Within SevenNet-l3i5 (machine-learned potential), zircon-type cerium orthovanadate (-0.8% biaxial strain parallel to (100)) is found to have an atomic volume of 14 Å3/atom. Experimentally, unstrained CeVO4 (I41/amd) has a volume of 14.83 Å³/atom (diffraction).

Within DFT-LDA, cotunnite strontium fluoride is found to have a CBM effective mass of 0.47 m_e.

Sb2SSeTe (R3m, #160) (+1.5% biaxial strain parallel to (0001)) was studied in GW (G₀W₀@PBE), where its computed band gap equals 0.5 eV.

Y2Al2GeSi (Amm2, #38) was studied in optB88-vdW, where its density of states within about 0.2 eV of the Fermi energy equals 0.275 states/eV per atom.